Calculated properties

- CaO2 [C2/c], +3% uniaxial strain along [010]: PET-MAD-S 1.6 (machine-learned potential) volume 12.5 Å³ per atom
- SnBi4S7 [P-3m1], -1.2% uniaxial strain along [11-20]: DFT-LDA volume 24.1 Å³ per atom
- TaW6 [R-3m]: HSE12s volume 16.0 Å³ per atom
- LiBa4B3N6 [Im-3m]: optB88-vdW volume 17.4 Å³ per atom
- spinel Mg2GeO4, +1% biaxial strain in the (001) plane: r2SCAN meta-GGA volume 10.1 Å³ per atom [lab value: unstrained Mg2GeO4 (Fd-3m): volume = 10.01 Å³/atom (diffraction)]
- PbTe [P6_3/mmc]: GFN1-xTB (tight binding) volume 30.1 Å³ per atom [lab value: PbTe (Fm-3m): volume = 33.36 Å³/atom (120 K, diffraction)]
- Pb4S3Te [Cmmm]: HSE06 hybrid DFT volume 28.6 Å³ per atom
- CaGeTe2 [R-3m], at 2 GPa: PET-OMat-S (machine-learned potential) volume 29.0 Å³ per atom
- NaCaCdInBr6 [R3]: HSE03+SOC volume 32.7 Å³ per atom
- In3Al4P4As3 [R3m]: DFT (PBEsol) volume 23.5 Å³ per atom
- YGaAl3N5 [Imm2]: DFT-LDA volume 11.7 Å³ per atom
- Si7C [Pmm2]: SCAN volume 17.2 Å³ per atom
- Sc2GaAlN4 [P3m1]: DFT (PBEsol) volume 12.5 Å³ per atom
- TaRu2Pt [C2/m]: HSE03 volume 14.6 Å³ per atom
- RuAl5 [I4/mcm]: TM volume 16.2 Å³ per atom
- YZn2Ga2 [I4/mmm], at 4.5 GPa: SevenNet-l3i5 (machine-learned potential) volume 17.7 Å³ per atom
- Zr3SnO8 [Cm]: PET-OMat-S+D3(BJ) (machine-learned potential) volume 14.8 Å³ per atom
- Mg4ZnCdS6 [C2/m], at 5 GPa: DFT-LDA volume 16.4 Å³ per atom
- SrSe4 [Cmmm]: DFT-LDA volume 25.5 Å³ per atom
- Ag3SeF2 [Immm]: DFT-LDA volume 15.6 Å³ per atom
- Cd4HgSeTe4 [I-4]: r2SCAN meta-GGA volume 33.9 Å³ per atom
- B4N2PAs [P3m1], at 3 GPa: r2SCAN meta-GGA volume 9.1 Å³ per atom
- SrTaPt [P4/nmm]: SevenNet-l3i5 (machine-learned potential) (remark: doubtful: it relaxed to a cell whose proportions differ from the given one's by over 8%) volume 24.1 Å³ per atom
- 2H-WTe2 [P63/mmc], +0.8% biaxial strain in the (0001) plane: r2SCAN+rVV10 volume 26.0 Å³ per atom